Simulation summary

CuGaSi2P4 (#121)
functional: HSE06+D3
theoretical min. direct gap: 1.26 eV
theoretical electronic band gap Eg with SOC included: 1.17 eV
D_calc: 3.65 g cm⁻³
energy relative to competing phases: 36 meV atom⁻¹

quartz-type germanium(IV) oxide
functional: r2SCAN+rVV10
theoretical min. direct gap: 4.24 eV
measured: band gap 6.6 eV (hexagonal, quartz type)

cubic pyrochlore scandium digermanate
functional: hybrid DFT (HSE06)
theoretical min. direct gap: 5.71 eV
theoretical electronic band gap Eg with SOC included: 5.60 eV

ordered Bi2Te2.5S0.5 (#166)
functional: hybrid DFT (HSE06)
theoretical min. direct gap: 0.70 eV

Zn2OSe (#122)
functional: hybrid DFT (HSE06)
theoretical min. direct gap: 1.84 eV

Cu2S (Pn-3m)
functional: hybrid DFT (HSE06)
theoretical min. direct gap: 2.80 eV
D_calc: 4.30 g cm⁻³
energy relative to competing phases: 23 meV atom⁻¹
measured: Cu2S (chalcocite, P21/c): density 5.8 g/cm³ (specific gravity); Cu2S (monoclinic low chalcocite, P21/c): smallest direct gap 1.47 eV (nanostructure, film, UV-visible reflectance)

PbGeS2 (#14)
functional: hybrid DFT (HSE06)
theoretical min. direct gap: 1.99 eV

BiSbAsTe3SI (#160)
functional: r2SCAN+rVV10
theoretical min. direct gap: 0.73 eV

IGZO (ZnInGaO4) (#74)
functional: hybrid DFT (HSE06)
theoretical min. direct gap: 3.39 eV
D_calc: 6.46 g cm⁻³
energy relative to competing phases: 47 meV atom⁻¹
measured: ZnInGaO4 (R-3m): band gap 3.27 eV (powder, optical gap); ZnInGaO4 (amorphous): density 5.9 g/cm³ (film, X-ray reflectivity)

Ga2Te5 (P4/nnc)
functional: hybrid DFT (HSE06)
theoretical min. direct gap: 1.10 eV
measured: Ga2Te5 (I4/m): smallest direct gap 1.36 eV (film, optical absorption corrected for scattering)

ordered ZnI1.5Br1.5 (#5)
functional: r2SCANh
theoretical min. direct gap: 2.96 eV
theoretical electronic band gap Eg with SOC included: 2.65 eV
D_calc: 4.14 g cm⁻³
energy relative to competing phases: 5 meV atom⁻¹

Sr3Ir2O8 (#11)
functional: hybrid DFT (HSE06)
theoretical min. direct gap: 2.23 eV